{"compound": "LuSbO3", "space_group": "P4/nmm", "method": "r2SCAN+rVV10", "formation energy from the elements [eV/atom]": -2.68}
{"compound": "Cs2ZnO2", "space_group": "I4/mmm", "method": "HSE06", "calculated energy band gap [eV]": 3.45}
{"compound": "Lu(OH)2Cl", "space_group": "P21/m", "method": "r2SCAN+rVV10", "net magnetization [μB/atom]": 0.00}
{"compound": "ordered K0.5Na0.5BO2", "space_group": "C2", "method": "HSE06", "calculated energy band gap [eV]": 5.90}
{"compound": "B2 CoAl", "method": "r2SCAN", "net magnetization [μB/atom]": 0.00}
{"compound": "LiSrInF6", "space_group": "P-31c", "system": "temperature: 300", "method": "Boltzmann equation in PET-MAD, on a structure that the potential relaxed and DFT didn't", "mean lattice thermal conductivity κL at 300 K (BTE, machine learning potential) [W m-1 K-1]": 2.09, "lattice thermal conductivity along the most conductive direction at 300 K from the Boltzmann transport equation with a machine-learned potential [W m-1 K-1]": 2.13, "Boltzmann-transport lattice thermal conductivity κl along the poorest-conducting direction at 300 K from a machine-learned force field [W m-1 K-1]": 2.06, "highest-to-lowest directional ratio of lattice thermal conductivity κl at 300 K obtained by solving the BTE with a machine learning potential (MLP)": 1.03, "average isotopically pure lattice thermal conductivity at 300 K (BTE, machine-learning potential) [W m-1 K-1]": 2.09, "average phonon linewidth as a percentage of frequency at 300 K from a BTE calculation with a machine learning potential (MLP) [%]": 6.4}
{"compound": "CdHfF6", "space_group": "R-3", "method": "r2SCAN", "remark": "without LO-TO splitting", "ω_max(Γ) [cm-1]": 637}
{"compound": "LaF3", "space_group": "Pmmn", "method": "DD-r2SCANH with spin-orbit coupling", "difference between the lowest direct and fundamental band gaps (E_dir − Eg) in DD-r2SCANH [eV]": 0.33}
{"compound": "Mg2H2Se", "space_group": "P-3m1", "method": "a calculation of effective masses (r2SCAN on HSE06's structure, without spin-orbit coupling)", "hole effective mass in the lightest direction [m₀]": 0.52, "hole effective mass in the heaviest direction [m₀]": 0.53, "VB1–VB2 splitting at the VBM [eV]": 1.47, "minimum CB to CB+1 separation ΔE_min around the CBM [eV]": 1.53, "smallest separation ΔE_min to the next band for near-edge hole states [eV]": 1.39}
{"compound": "Ra2NI", "space_group": "P-3m1", "method": "r2SCAN+rVV10", "calculated energy band gap [eV]": 1.18}
{"compound": "Ti2O3", "space_group": "Cmcm", "method": "r2SCAN+rVV10", "atomic volume [A^3/atom]": 9.4, "observed": "Ti2O3 (R-3c): volume 10.44 Å³/atom (diffraction)"}
{"compound": "VCr2C2", "space_group": "Cmcm", "method": "r2SCAN", "net transport spin polarization along the majority-spin direction [%]": 0.0, "minimum directional plasma frequency [eV]": 1.84, "largest principal plasma frequency [eV]": 3.30, "ρλ product [10⁻¹⁶ Ω m²]": 17.1, "resistivity × electron MFP, best axis [10⁻¹⁶ Ω m²]": 11.0, "highest ρλ among the transport axes [10⁻¹⁶ Ω m²]": 29.9}
{"compound": "Cr3NiH4", "space_group": "P4/mmm", "method": "r2SCAN", "net magnetization [μB/atom]": 0.00}
{"compound": "BiNbO4", "space_group": "C2/c", "method": "r2SCAN+rVV10", "atomic volume [A^3/atom]": 13.0, "observed": "BiNbO4 (P-1): volume 13.55 Å³/atom (diffraction)"}
{"compound": "BaInGa", "space_group": "C2/m", "method": "r2SCAN", "atomic volume [A^3/atom]": 29.2}
{"compound": "Zr6RuBiSe", "space_group": "P-6", "method": "r2SCAN", "crystallographic density Dx [g/cm³]": 8.15, "formation energy ΔEcp relative to the most competing phases [meV atom⁻¹]": 30, "E_coh per atom [eV/atom]": 5.65, "DOS at the Fermi level [per eV per atom]": 0.73}